K3 O8 Ta1 (I-42m) by PBEsol => calculated Eg (direct) 3.435 eV
LaYO3 (P3m1) by PW91 => formation energy per atom -3.50 eV atom⁻¹
Ge1 La1 Sc1 (I4/mmm) by PET-OMAD-S (machine-learned potential) => formation energy per atom -0.71 eV atom⁻¹
wurtzite BAs (P63mc) by PET-OMat-S (machine-learned potential) (remark: without LO-TO splitting) => highest phonon wavenumber at q = 0 (without LO–TO splitting) 691 cm^-1; vs observed: BAs (zinc blende, F-43m): highest zone-centre phonon = 698 cm⁻¹ (single crystal, 294 K, Raman spectroscopy)
Se1 Te1 Zr1, atomically thin sheet by PBE => a 3.880 Å, average nearest-neighbor distance 2.767 Å, z_max − z_min of the atomic positions 3.368 Å, smallest first-neighbour distance of zirconium 2.686 Å, longest Zr bond length in the first coordination shell 2.928 Å
Ba1 Hf1 O6 Sr1 Zr1 (Pmmm) by rVV10+U => volume per atom 14.8 A^3/atom
ordered Hf0.2Zr0.8O2 (R-3m) by r2SCAN => electron effective mass 0.94 m₀
anti-CdI2-type Ag2O, (0001) in-plane biaxial strain of +3% by r2SCAN (remark: without LO-TO splitting) => highest phonon wavenumber at q = 0 (without LO–TO splitting) 312 cm^-1; vs observed: unstrained Ag2O (Pn-3m): highest zone-centre phonon = 540 cm⁻¹ (powder, 300 K, far-infrared absorption)
Al2 Lu1 O6 Y1 (P-3m1), under uniaxial strain of +1.2% in the [0001] direction by PBEsol => electron effective mass 0.38 m₀
In3GaSe3S, sheet, -1.2% biaxial strain in its plane by PBE => hole effective mass mh* harmonically averaged over directions 0.293 m₀
Cu1 La1 Pb1 (P63/mmc) by LAK (remark: doubtful: it includes the strain energy of another functional's geometry) => formation energy per atom -0.43 eV atom⁻¹
Cr1 Hf2 N4 Ti1 (P2/m) by PBE => crystallographic density Dx 10.19 g/cc, average nearest-neighbor distance 2.171 Å, a 5.255 Å, b 3.140 Å, c-axis lattice parameter 5.398 Å, angle β between the conventional lattice vectors a and c 110.2 degrees
Zr2TiN3 (P21/m), +2% biaxial strain in the (010) plane, other dimensions held by r2SCAN => calculated band gap Eg 0.00 eV
F4 Fe1 In2 (I4/mmm) by HSE06 => calculated band gap Eg 0.00 eV
Bi2 Ir1 (P21/c) by PET-OMat-S+D3(BJ) (machine-learned potential) => volume per atom 24.8 A^3/atom
BiVO4 (P4/nbm), -2% biaxial strain in the (001) plane by WC => calculated band gap Eg 1.34 eV